Computed values

compound; symmetry; method; remark; highest-frequency Γ mode without LO–TO splitting [cm⁻¹]; experiment
Mg4TeSe2S; P-4m2; r2SCANh; without LO-TO splitting; 345; -
geikielite (magnesium titanate); R-3; HSE06; without LO-TO splitting; 727; highest zone-centre phonon = 714 cm⁻¹ (powder, 293 K, Raman spectroscopy)
Cu4HfTe4; I-42m; r2SCAN; without LO-TO splitting; 214; -
Ho3WO7; C222_1; r2SCAN+U; without LO-TO splitting; 844; -
BaTi6O13; C2/m; r2SCANh; without LO-TO splitting; 995; -
Zn2WO4; C2/c; r2SCAN+U; without LO-TO splitting; 877; -
BaTiOF4; Pbcm; HSE06; without LO-TO splitting; 874; -
barium tellurite; P2_1/m; HSE06; without LO-TO splitting; 769; highest zone-centre phonon = 750 cm⁻¹ (infrared absorption)
Ca3AgHf3F20; P6_3/m; r2SCAN; without LO-TO splitting; 629; -
ordered ZnTe0.5S0.5; I-42d; HSEsol; without LO-TO splitting; 308; -
thortveitite-type scandium pyrogermanate; -; r2SCAN0; without LO-TO splitting; 1074; -
chalcopyrite magnesium silicon arsenide; I-42d; HSEsol; without LO-TO splitting; 409; -
cubic KY3F10; -; r2SCAN0; without LO-TO splitting; 510; -
ilmenite-type MgSnO3; R-3; r2SCAN; without LO-TO splitting; 640; -
Sc7V9O24; P1; r2SCAN+U; without LO-TO splitting; 675; -
ZnBe2Te3; Cc; HSEsol; without LO-TO splitting; 493; -